First-principles data

- YPd3Ge2 in #12: r²SCAN heat of formation -0.81 eV per atom
- Rb2ZnSi2O6 in #20: r²SCAN bulk modulus B 58 GPa
- Tl2FeBr2F2 in C2/m: r²SCAN+U+rVV10 magnitude of the Fe spin magnetic moment with spin-orbit coupling 3.33 μ_B
- C20H32MnN6O12 in P-1: r²SCAN+rVV10 me* 18.00 m₀
- vanadium monosulfide in #63: r²SCAN pressure coefficient of the band gap dE_g/dP -24.6 meV/GPa, calculated derivative of the band gap with respect to ln V 2.36 eV, calculated direct band gap deformation potential ∂Eg,dir/∂ln V 2.12 eV, slope of ln(magnetic moment) vs. ln(volume) 0.50, inverse volume compressibility 95.7 GPa
- Hf3NbPd2 in P4/mmm: r²SCAN electric field gradient (EFG) Vzz at niobium nuclei 11.6 ×10²¹ V/m², electric field gradient asymmetry η at the niobium nucleus 0.00, abs(CQ) for Nb 89.7 MHz, highest Nb NQR frequency 14.9 MHz, electric field gradient (EFG) Vzz at palladium nuclei -6.34 ×10²¹ V/m², electric field gradient asymmetry η at the palladium nucleus 0.00
- Cs3Ho2TmTe6 in #12: r²SCAN+rVV10 electron effective mass along the b axis 0.39 m₀, effective electron mass in the a direction 0.39 m₀, out-of-plane (⊥ ab) electron effective mass m* 0.58 m₀
- Na4CoBr6 in #9: r²SCAN+U+rVV10 average net Bader charge per Na atom 0.88 e, average net Bader charge per Co atom 1.06 e, average net Bader charge per Br atom -0.76 e
- FePdPtAg in #99: r²SCAN mean atomic volume 15.1 Å^3/atom
- ammonium sulphate in #33: r²SCAN+rVV10 ⟨V_Bader⟩(N) 15.2 Å³, ⟨V_Bader⟩(H) 2.5 Å³, ⟨V_Bader⟩(S) 3.5 Å³, ⟨V_Bader⟩(O) 16.6 Å³
- LaAg5S4 in #12: HSE06 calculated Eg^dir 1.13 eV, calculated Eg (with SOC) 1.10 eV
- Ta2Pt9Ag in P4/mmm: r²SCAN n(Ta 5d) per atom summed over filled states 3.8, occupied Ta 5d band centre relative to EF -4.21 eV, n(Pt 5d) per atom summed over filled states 8.9, occupied Pt 5d band centre relative to EF -3.76 eV, n(Ag 4d) per atom summed over filled states 9.8, occupied Ag 4d band centre relative to EF -4.25 eV
- C30H44S4 in #2: r²SCAN r2SCAN Eg w/o SOC 2.95 eV
- ScAgAu2 in #59: r²SCAN NN Sc–Au separation 2.88 Å, NN Ag–Au separation 2.89 Å
- BaLaCrO4 in I4mm: r²SCAN with spin–orbit coupling m_orb(Cr) for M ∥ c -0.022 μ_B, m_orb(Cr) for M ∥ [1 −1 0] -0.024 μ_B
- Fr2AmF8 in #139: HSE06 calculated Eg^dir 2.47 eV
- HfSe2S in #11: r²SCAN+rVV10 n(Hf 5d) per atom summed over filled states 2.7, n(Se 4p) per atom summed over filled states 4.2, occupied Se 4p band centre relative to the VBM -2.88 eV, n(S 3p) per atom summed over filled states 4.6, occupied S 3p band centre relative to the VBM -2.93 eV
- NiSnSb in #31: r²SCAN resistivity × MFP, worst axis 38.8 ×10⁻¹⁶ Ω m²
- C8H4O4Sn in #5: r²SCAN+rVV10 mean atomic volume 11.1 Å^3/atom; vs observed: volume = 11.59 Å³/atom (293 K, diffraction)
- GdCoSi in #129: r²SCAN average net Bader charge per Gd atom 1.27 e, average net Bader charge per Co atom -0.59 e, average net Bader charge per Si atom -0.68 e
- SrSn2Te4 in Cmcm: r²SCAN+rVV10 ⟨V_Bader⟩(Sr) 20.3 Å³, ⟨V_Bader⟩(Sn) 25.0 Å³, ⟨V_Bader⟩(Te) 40.9 Å³
- HoNi2B2 in #15: r²SCAN unscreened free-carrier plasma energy ħω_p 3.50 eV, lowest bare plasma energy over all polarisations 2.67 eV, lowest plasmon energy ħω_pl 17.01 eV, plasmonic figure of merit −ε′/ε″ at 633 nm 0.06, solar absorptance of an opaque sample 44 %, visible light transmission (VLT) through a 10 nm film 29 %
- NbWMo2 in #71: r²SCAN resistivity × MFP, worst axis 11.0 ×10⁻¹⁶ Ω m²
- Cs2NiP2S6 in #14: r²SCAN+rVV10 electron effective mass me* at 4° from a 16 m₀